We ran LDA on triclinic AgBi$_{3}$S$_{6}$ [P$\bar{1}$, #2] (+1.6% [010] uniaxial strain) and found that its mean atomic volume is 23.3 A^3/atom.
We ran PBEsol on CsO3Cl [P21/m] and found that its isotropic shear modulus μ (Hill approximation) is 5.65 GPa, its Hill-averaged Young's modulus is 14.53 GPa, its polycrystalline Poisson's ratio ν (Hill average) is 0.286, its longitudinal wave speed c$_{L}$ in a polycrystal is 2.404 km/s and its polycrystalline shear wave velocity is 1.316 km/s.
When trigonal MoSi$_{2}$C$_{3}$ [P3m1, #156] is calculated with vdW-DF, the formation energy per atom is 0.05 eV/atom.
We ran PET-MAD-S 1.6 (machine-learned potential) on orthorhombic TaV$_{5}$Pd$_{4}$ [Cmmm, #65] and found that its isotropic shear modulus μ (Hill approximation) is 56.30 GPa, its Hill-averaged Young's modulus is 152.0 GPa, its highest Γ-point phonon frequency of the simulation cell is 280.3 cm-1, its Ta$_{3}$Pd$_{2}$–V$_{3}$Pd$_{2}$ mixing energy (I4/mmm endmembers as reference) is 49.25 meV/atom, its polycrystalline Poisson's ratio ν (Hill average) is 0.350 and its longitudinal wave speed c$_{L}$ in a polycrystal is 4.962 km/s.
We ran PET-MAD-S 1.6 (machine-learned potential) on monoclinic Te$_{3}$SeO$_{8}$ [C2, #5] and found that its mean atomic volume is 14.7 A^3/atom. In the lab, Te3SeO8 (P-1) shows a volume of 14.64 Å³/atom (diffraction).
When rhombohedral MgCdZn$_{3}$Se$_{5}$ [R3m, #160] (constrained to the MgCdZn$_{3}$S$_{5}$ lattice) is calculated with PBEsol, the computed bandgap energy is 1.47 eV.
When tetragonal YVO$_{4}$ [P4/nbm, #125] is calculated with TM, the computed min. direct gap is 2.322 eV. Experimentally, YVO4 (I41/amd) has a band gap of 3.78 eV (optical absorption).
When tetragonal Co$_{4}$Ni$_{5}$PtCu$_{2}$ [I4/mmm, #139] is calculated with PBEsol, the net magnetic moment μ is 0.84 μB/atom.
We ran HSE06+D3 on rhombohedral Sb$_{2}$Se$_{2}$Te [R$\bar{3}$m, #166] ([11$\bar{2}$0]–[0001] shear strain: +3%) and found that its computed bandgap energy is 0.83 eV.
When rhombohedral CaCuAl$_{4}$Ge$_{2}$ [R$\bar{3}$m, #166] (constrained to the CaAuAl$_{4}$Ge$_{2}$ lattice) is calculated with r²SCAN (remark: without LO-TO splitting), the highest phonon wavenumber at q = 0 (without LO–TO splitting) is 298 cm-1.
We ran HSE06+D3(BJ) on monoclinic MgPb$_{2}$I$_{6}$ [C2/m, #12] (+1.5% [010] uniaxial strain) and found that its lowest zone-center optical phonon frequency (negative if imaginary) is 11.60 cm-1.
When tetragonal NiAu$_{3}$ [I4/mmm, #139] is calculated with PBEsol, the intrinsic resistivity at 300 K is 2.6 uOhm cm.
When hexagonal Co$_{3}$Ni [P$\bar{6}$m2, #187] is calculated with PBEsol+SOC, the density of electronic states g(E) within roughly 0.4 eV on either side of the Fermi level is 1.041 states/eV per atom, the maximum site-projected spin moment is 1.627 Bohr magnetons and the maximum on-site orbital magnetic moment (absolute value) is 0.071 Bohr magnetons.
When cubic RuIr$_{7}$ [Fm$\bar{3}$m, #225] is calculated with PET-OMAD-S (machine-learned potential), the longitudinal wave speed c$_{L}$ in a polycrystal is 5.836 km/s, the polycrystalline shear wave velocity is 3.494 km/s and the Debye temperature from elastic wave velocities is 478.2 K.
We ran PBEsol on KTaO3 [Pm-3m] (+1.5% biaxial strain in the (110) plane) and found that its lowest zone-center optical phonon frequency (negative if imaginary) is -134.6 cm-1.
When Cu2SnSTeSe [P21] is calculated with PET-MAD-S 1.6 (machine-learned potential) (remark: without LO-TO splitting), the highest phonon wavenumber at q = 0 (without LO–TO splitting) is 271 cm-1.
We ran HSE06 on trigonal NaInRuH6 [P312] and found that its lowest zone-center optical phonon frequency (negative if imaginary) is 106.3 cm-1.
We ran MACE-MPA-0 (machine-learned potential) on AgCuIn4 [P4/mmm] and found that its mean atomic volume is 23.6 A^3/atom.
When Ba2InO4 [I4/mmm] is calculated with AM05, the mean atomic volume is 17.1 A^3/atom.
We ran r²SCAN on zinc-blende GaN [F-43m] (+3% shear strain between [110] and [001]) and found that its computed min. direct gap is 2.053 eV. In experiments on unstrained GaN (zincblende, F-43m), the band gap is 3.3 eV (0 K, direct).
When tetragonal Hf$_{5}$Pd [P4/mmm, #123] is calculated with HSE06 (remark: without LO-TO splitting), the highest phonon wavenumber at q = 0 (without LO–TO splitting) is 146 cm-1.
When rhombohedral TiNb$_{3}$Cu$_{2}$Al$_{6}$ [R3m, #160] is calculated with HSE06, the formation energy per atom is -0.47 eV/atom.
We ran DD-PBE0 on cubic MgK$_{2}$ZnF$_{6}$ [Fm$\bar{3}$m, #225] and found that its computed min. direct gap is 11.76 eV.
When Mg2SeTe [R-3m] is calculated with PET-MAD-S 1.6+D3(BJ) (machine-learned potential), the mean atomic volume is 22.8 A^3/atom.
When In2BiSbS6 [Pmn21] (+0.75% biaxial strain in the (100) plane) is calculated with HSE06, the computed bandgap energy is 2.31 eV.
When tetragonal SrAl$_{2}$Te$_{4}$ [I422, #97] ((001)-plane biaxial strain: -2.25%, cell clamped out of plane) is calculated with PBEsol (remark: without LO-TO splitting), the highest phonon wavenumber at q = 0 (without LO–TO splitting) is 345 cm-1.
When rhombohedral Cd$_{5}$SSe$_{3}$Te [R3m, #160] is calculated with SevenNet-l3i5 (machine-learned potential) (remark: without LO-TO splitting), the highest phonon wavenumber at q = 0 (without LO–TO splitting) is 194 cm-1.
When Bi2SnTe [I-42d] is calculated with r²SCAN, the formation energy per atom is 0.24 eV/atom.
We ran PBEsol on hexagonal LiZnP [P6$_{3}$mc, #186] and found that its formation energy per atom is -0.53 eV/atom.
When rhombohedral MnHfBr$_{6}$ [R$\bar{3}$, #148] is calculated with WC, the maximum site-projected spin moment is 4.473 Bohr magnetons.
When orthorhombic YRuCu [Imma, #74] (biaxially strained by +1% in the (001) plane) is calculated with PET-OMat-S (machine-learned potential) (remark: without LO-TO splitting), the highest phonon wavenumber at q = 0 (without LO–TO splitting) is 241 cm-1.
We ran r²SCAN on BaCuNiGa [R3m] and found that its formation energy per atom is -0.22 eV/atom.